DFT results

Calculations on Li2Ta5Ru3Ir3Al2Sn3 (space group Imm2) with r²SCAN yield a crystal density of 12.33 g/cm^3, an energy relative to the most stable decomposition products of 86 meV atom⁻¹ and a cohesive energy of 6.15 eV per atom.

Calculations on Pt6InSb (platinum indium antimonide) (space group Fm-3m) with r²SCAN yield a crystal density of 17.87 g/cm^3, a cohesive energy of 5.20 eV per atom and an electronic density of states at the Fermi level N(EF) of 0.415 per eV per atom.

Calculations on HgIr2S4 (mercury iridium sulfide) (space group Fd-3m) with r2SCAN+rVV10 yield a crystal density of 8.92 g/cm^3, an energy relative to the most stable decomposition products of 10 meV atom⁻¹ and a cohesive energy of 4.50 eV per atom.

With rev-vdW-DF2, we obtain for ZrSnSe3 (zirconium tin selenide) (space group P21/m) a V/N of 27.5 A^3/atom.

With r2SCAN+rVV10, we obtain for intermetallic Co4Zn3Ga7 (space group P63/mmc) a computed band-gap energy of 0.00 eV.

Calculations on LaNi3Ge3 (space group C2/m) with r²SCAN yield a shear modulus μ of 39 GPa and a tensile modulus of 104 GPa.

With r²SCAN, we obtain for a (10-10)-oriented surface of Ta2InC (tantalum indium carbide) (space group P63/mmc) a surface energy of 1.81 J/m^2.

With r²SCAN, we obtain for Au2Ta4N3 (gold tantalum nitride) (space group P63/mmc) (rich: N) a surface energy of the most stable facet and termination in the N-rich limit of 0.73 J/m^2 and a work function Φ for the most stable facet and termination at the N-rich limit of 4.68 eV.

With r2SCAN+rVV10, we obtain for AgTaS3 (silver tantalum sulfide) (space group Cmcm) a shear modulus μ of 40 GPa and a tensile modulus of 106 GPa.

With r²SCAN, we obtain for CdHg2MgGe2Si2P8 (space group P-4) an E_form of -0.21 eV per atom.

With HSE06, we obtain for RuSO4 (space group Cmcm) a computed minimum direct band gap of 2.80 eV, a computed band-gap energy (incl. SOC) of 2.79 eV, a crystal density of 4.81 g/cm^3 and an energy relative to the most stable decomposition products of 80 meV atom⁻¹.

Calculations on Zn4GaAl5Se12 (zinc gallium aluminum selenide) (space group P1) with r2SCAN+rVV10 yield a magnetization M of 0.00 μB per atom.

With HSE06, we obtain for ZnGa2SnP4 (zinc gallium tin phosphide) (space group I-42m) a computed minimum direct band gap of 2.10 eV, a computed band-gap energy (incl. SOC) of 2.07 eV, a crystal density of 4.31 g/cm^3 and an energy relative to the most stable decomposition products of 8 meV atom⁻¹.

With HSE06, we obtain for NaVO3 (sodium vanadium oxide) (space group P4mm) a computed minimum direct band gap of 2.31 eV. As measured, NaVO3 (C2/c) has a band gap of 3.1 eV (powder, 295 K, diffuse reflectance).

With r²SCAN, we obtain for SrCa3Hf4O12 (strontium calcium hafnium oxide) (space group R3) a computed band-gap energy of 5.17 eV.

Calculations on Ag7MnGaSn3Te4Se8 (space group P1) with r2SCAN+rVV10 yield a K0 of 40 GPa.